DFT results

formula & symmetry & case & measured & functional & average volume per atom [Å^3/atom] \\
\hline
AlB2-type ZrB$_2$ & - & uniaxial [0001] strain of +1% & unstrained ZrB2 (P6/mmm): volume = 10.18 Å³/atom (diffraction) & LDA & 10 \\
EuCd$_2$P$_2$ & #164 & - & - & GGA-PBEsol & 22 \\
Hf$_3$ZrSb$_2$As$_2$ & #164 & -1.5% biaxial strain parallel to (10-10) & - & r²SCAN & 21 \\
kesterite CZGeS & I-4 & - & - & r²SCAN+D3(BJ) & 18 \\
Sc$_5$Ge$_3$ & #193 & - & - & PET-OMAD-S (machine-learned potential) & 20 \\
Ga$_6$AsP$_5$ & #21 & uniaxial [010] strain of -0.8% & - & PET-OMat-S (machine-learned potential) & 21 \\
Sr$_2$AlNbO$_6$ & #123 & uniaxial [001] strain of +1% & - & HSE & 12 \\
V6MnCo & Cmmm & at 5 GPa & - & HSE & 12 \\
WMo$_3$VC$_5$ & #38 & uniaxial [001] strain of +2% & - & r²SCAN & 10 \\
In$_3$Ga$_4$P$_6$As & #8 & -2.25% biaxial strain parallel to (100) & - & r²SCAN & 22 \\
Li$_3$VSSe$_3$ & #160 & - & - & HSE & 29 \\
Au$_2$InSn$_2$ & #194 & - & - & GGA-PBEsol & 23 \\